Compound; Symmetry; Case; Functional; Theoretical band gap [eV]; measured
Na3Ag2AuC6; C2/m; -; PBEsol; 0.89; -
Ba2F2ClBr; P4mm; -; M11; 11.21; -
ScHfRuCu; F-43m; -; HSE06; 0.00; -
AlInAsSb; R3m; -; HSE06; 0.74; -
SrLa2HfO6; R-3; -; PBEsol0; 6.12; -
AuInSn; P6_3mc; -; HSE06; 0.00; -
BiRhCl6; C2; in the BiRhBr6 lattice; r2SCAN; 1.73; -
SiSSe; C2/m; at 4 GPa; RS-DDH; 3.04; -
CdIn2S4; P-42m; -; HSE03; 2.24; CdIn2S4 (Fd-3m): band gap 2.2 eV (single crystal, 0 K, electrical measurements)
ScCu2GaO4; P-3m1; -; rev-vdW-DF2; 1.02; -
Sc3InN4; I4/mmm; -; WC; 0.56; -
K2GeH6; Fm-3m; -; LDA; 0.40; -
Sc3VO4Br4; Fmm2; -; DD-RSH-CAM; 4.89; -
Cd2HfSnO6; R3; -; r2SCAN; 2.60; -
Bi2O2Se; I4/mmm; +0.5% uniaxial strain along [100]; HSE06; 1.03; -
BaAu2SiSe2Te2; C2; -; PBEsol; 0.45; -
Mn3FeRu2Ni3Ga3; Imm2; -; PBEsol+DMFT; 0.00; -
Hf3TiC2N2; P4mm; -; SCAN; 0.00; -
K2CaZnSTe2; Cm; -; HSE06; 2.85; -
SrPdAuSi2; I-4m2; under uniaxial strain of +2.4% in the [110] direction; r2SCAN; 0.00; -
zircon-type BNbO4; -; -; HLE17; 2.71; -
Zn7SeS5Te; Cm; -; HSE06; 1.96; -
Na2CdSnS4; I-4; -; vdW-DF3-opt1; 1.76; -
WMoSi4C6; P3m1; -; rev-vdW-DF2; 0.00; -